First-principles data

CuAlSSe (Pmm2) by DFT-PBEsol (remark: doubtful) -> static εr 9.6
fluorite-type SrF2, (110) in-plane biaxial strain of +1%, no out-of-plane cell relaxation by DFT-PBE -> static εr 8.3 [measured: unstrained SrF2 (Fm-3m): static permittivity 6.5 (300 K, at 500 Hz-100 GHz)]
OsP2 (Pnnm), using the OsAs2 cell parameters by DFT-PBE (remark: doubtful) -> static εr 41.4
LiO (P-62m) by DFT-PBE -> static εr 9.6
Y2InN3 (P-3m1), at 10 GPa by DFT-r2SCAN -> static εr 33.2
SnHfO4 (F-43m) by DFT-PBEsol -> static εr 3.9
ordered Si2.25Ge0.75N4 (P1), (100) plane strained biaxially by -1.5% by DFT-PBE -> static εr 8.6
ordered BaZr0.5Ti0.5O3 (P4mm), relaxed from the Cm phase by DFT-PBE -> static εr 74.1
InGa3AlP5 (R3m), +0.75% biaxial strain in the (0001) plane by DFT-r2SCAN -> static εr 11.4
Al2O3 (R-3), +2% uniaxial strain along [0001], other dimensions held by DFT-PBEsol -> static εr 9.5 [measured: unstrained Al2O3 (α, R-3c): static permittivity 9.9 (ceramic, at 1 GHz)]
TlSbO2 (P4mm) by PBE+D3(BJ) -> static εr 19.0
monoclinic SrC2, -1% uniaxial strain parallel to [001] by DFT-PBE -> static εr 9.4
CaMg2Sb2 (P-3m1), (0001) plane strained biaxially by +0.75% by DFT-PBEsol (remark: doubtful) -> static εr 17.1
α-quartz SiO2 (P3221), at 6 GPa by DFT-PBEsol -> static εr 5.0 [measured: SiO2 (quartz, P3121) at ambient pressure: static permittivity 4.34]
tetragonal SiS2, using the GeS2 cell parameters by DFT (LDA) -> static εr 8.1
rock-salt AgCl (Fm-3m), started as P21/m by DFT-r2SCAN -> static εr 10.9 [measured: static permittivity 12.3 (at 2 MHz)]
CuAlS2 (P63/mmc), on the lattice of CuGaS2 by DFT-PBEsol -> static εr 10.1 [measured: unstrained CuAlS2 (I-42d): static permittivity 7]
rock-salt CaS by DFT-PBE -> static εr 12.2 [measured: static permittivity 9.3]
ScInAlN3 (P3m1), (0001) in-plane biaxial strain of +1%, no out-of-plane cell relaxation by DFT-PBEsol -> static εr 37.3
Li2CdZnP2 (R3m), -1% biaxial strain in the (0001) plane by DFT-PBEsol (remark: doubtful) -> static εr 16.5
CO2 (P3121) by DFT-PBEsol -> static εr 8.4 [measured: CO2 (Pa-3): static permittivity 2.12 (polycrystal, 96% dense, time-domain reflectometry)]
BaCl2 (Pnma), -2.4% biaxial strain in the (001) plane by DFT-PBEsol -> static εr 9.5 [measured: unstrained BaCl2 (Pnma): static permittivity 9.81 (298 K)]
cubic Si3N4, (001) plane strained biaxially by -1% by DFT-PBE -> static εr 12.5 [measured: unstrained Si3N4 (amorphous): static permittivity 7.5 (298 K)]
CsBe2BO3F2 (R32) by DFT-PBEsol -> static εr 5.3